Computed values

formula	space group	case	theory	remark	result	experiment
blue gold (In2Au)	-	-1.5% uniaxial strain along [111]	PBEsol	-	density of electronic states g(E) within roughly 0.2 eV on either side of the Fermi level 0.344 states/eV per atom; mean Fermi velocity ⟨v_F⟩ 11.43 10⁵ m/s; E_strained − E_unstrained 0.740 meV per atom; uniaxial normal stress (compression negative) -0.929 GPa	-
Cu2Mn	P2_1/m	-	BEEF-vdW	doubtful: it includes the strain energy of another functional's geometry	enthalpy of formation 0.1 eV atom⁻¹	-
hexagonal Be3N2	-	-	rMS-RPBEl	-	theoretical bandgap 3.6 eV	Be3N2 (Ia-3): band gap 3.8 eV (film, ellipsometry)
SnY4La4Ge3C2	Amm2	-	PBEsol	-	volume 26 Å3/atom	-
CePt	Pm-3m	-	rSCAN	doubtful: it includes the strain energy of another functional's geometry	total energy with respect to the Cmcm structure 136.4 meV per atom	-
TaHfTeSSe2	C2/m	+1.6% biaxial strain in the (010) plane	r²SCAN+D3(BJ)	-	density of electronic states g(E) within roughly 0.4 eV on either side of the Fermi level 0.371 states/eV per atom; E_strained − E_unstrained 2.905 meV per atom; half-trace of the in-plane stress tensor (compression negative) 1.232 GPa	-
CrBrI2	Ama2	-	HSE06	not the ground state	total magnetic moment per atom 0.8 μB/atom	-
InFe5	Cmmm	-	PBEsol	-	volume 12 Å3/atom	-
LaSrNaBr6	P3	-	vdW-DF2	doubtful	hole eff. mass (directional harmonic avg.) 2.158 m_e	-
GaAu2PdSc4	R-3m	-	LAK	-	density of electronic states g(E) within roughly 0.2 eV on either side of the Fermi level 0.585 states/eV per atom	-
Pt12CoNi2	I4/m	-	LDA	-	theoretical bandgap 0.0 eV	-
SnZnAg2S2Te2	P1	-	PBEsol	-	density ρ 5.622 g/cm^3; nearest-neighbor distance averaged over all atoms 2.460 Å; lattice parameter a 7.380 Å; unit-cell edge length b 7.463 Å; c 8.225 Å	-
Sn4CuPt3Ba2	P-4m2	at 0.5 GPa	PBEsol	-	volume 23 Å3/atom	-
MoTiCSi	R3m	at 6 GPa	r2SCAN	-	lattice parameter a 3.036 Å; c 19.02 Å; density ρ 6.032 g/cm^3; nearest-neighbor distance averaged over all atoms 2.228 Å; shortest Mo nearest-neighbour distance 2.108 Å; largest Mo–ligand distance in the first coordination shell 2.108 Å	-
Ti3S3Se2Te	P3m1	-	HSE06+D3(BJ)	doubtful: it includes the strain energy of another functional's geometry	enthalpy of formation -1.3 eV atom⁻¹	-
Ni10Pd4CoFe	C2/m	+1% uniaxial strain along [010]	BEEF-vdW	-	total magnetic moment per atom 0.7 μB/atom	-
Ga3Ni2Y2	C2/m	-	GAM	-	enthalpy of formation -0.6 eV atom⁻¹	-
Ga3CoSc3Ge2	P-62m	+1.5% uniaxial strain along [1-100]	r2SCAN	-	volume 17 Å3/atom	-
Sr2HfSnO6	C2/m	at 10 GPa	HSE06+BSE	-	n_BSE(589 nm) 2.015	-
Ge3Pb5	Fmm2	-	PET-MAD-S 1.6 (machine-learned potential)	-	enthalpy of formation 0.2 eV atom⁻¹	-
ZrPt2Se6	C2/m	-1.2% biaxial strain in the (001) plane	r²SCAN+D3(BJ)	-	volume 23 Å3/atom	-
Bi2CuKRb2Cs2	R-3m	-	PBEsol	-	volume 41 Å3/atom	-
PtZrSr2O6	I4/m	-	PBEsol	-	lowest zone-center optical phonon frequency (negative if imaginary) -61.68 cm^-1	-
Pt6CaB2	P6/mmm	at 4.5 GPa	r²SCAN+SOC	-	density of electronic states g(E) within roughly 0.2 eV on either side of the Fermi level 0.286 states/eV per atom	-